Computed values

Sr₂Ca₂Sb₂O (No. 44) / SevenNet-0 (machine-learned potential) (remark: without LO-TO splitting) / top optical phonon: 297 cm⁻¹
Tl₂CoVF₇ (No. 74) / PBE+U / net moment: 0.46 μB per atom
Zr3Ge3N8 (R3) / PET-OMat-S+D3(BJ) (machine-learned potential) (remark: without LO-TO splitting) / top optical phonon: 798 cm⁻¹
GaSe, sheet, +1% uniaxial strain along a shortest lattice vector / DFT (PBEsol) / ionization potential: 5.86 eV
ordered Mo₀.₂₅W₀.₇₅Se₂, 2D slab, +3% biaxial strain in its plane / SevenNet-l3i5 (machine-learned potential) / energy relative to the unstrained cell: 23.37 meV/atom / mean in-plane stress, positive in tension: 3.698 N/m
Ga₆SbAs₅ (No. 156), +1.5% biaxial strain in the (11-20) plane / DFT (PBEsol) / strain normal to the (11-20) plane: -0.965 %
SnSiO4 (F-43m) / DFT-LDA / shear modulus (Hill average): 25.28 GPa / Young's modulus (Hill average): 70.47 GPa / elastic constant C11: 126.9 GPa / elastic constant C12: 102.5 GPa / elastic constant C44: 40.92 GPa
HfZr2NbO8 (Pmm2) / DFT (PBEsol) (remark: doubtful) / density of states within about 0.4 eV of the Fermi level: 0.257 states/eV per atom
ZrNBr, sheet, -2% biaxial strain in its plane / RPBE / ionization potential: 6.20 eV
GeBiGa₃Te₇ (No. 156), +1.5% biaxial strain in the (0001) plane / r²SCAN+rVV10 / volume: 29.1 Å³ per atom
WC-type niobium nitride, +0.75% biaxial strain in the (11-20) plane / SevenNet-l3i5 (machine-learned potential) / lowest optical phonon at the zone centre (negative if imaginary): 427.2 cm⁻¹
barium manganite (BaMnO₃) (No. 160) / mBJ / net moment: 0.20 μB per atom
Zr2FeNi3 (R-3m) / EAM (force field) (remark: without LO-TO splitting) / top optical phonon: 382 cm⁻¹
2H-germanium / PET-OMAD-S (machine-learned potential) (remark: without LO-TO splitting) / top optical phonon: 285 cm⁻¹ [observed: highest zone-centre phonon = 299 cm⁻¹ (4-layer polytype, powder, Raman)]
Cu₃Ag₃Sn₂ (No. 99), -4.5% biaxial strain in the (001) plane / DFT (PBE) / theoretical band gap: 0.00 eV
NbMoN₂ (No. 25), on the lattice of WMoN2 / DFT (PBEsol) / mean distance to the nearest neighbour: 2.173 Å / mean distance from the Nb site to its 6 nearest neighbours: 2.181 Å